Simulation summary

With r2SCAN+rVV10, we obtain for Ca2CdP2 (space group Cmc21) a calculated bandgap of 1.57 eV. Experiment gives it an optical gap of 1.98 eV (at an unstated temperature, by optical measurements).

With r2SCAN meta-GGA, we obtain for Mn2RuPd3Pt6 (space group P-3m1) a calculated bandgap of 0.00 eV.

With r2SCAN+U, we obtain for cubic Ba2CrAmO6 (space group Fm-3m) a calculated bandgap of 0.82 eV.

With r2SCAN meta-GGA, we obtain for hexagonal V2CN (space group P63/mmc) a calculated bandgap of 0.00 eV.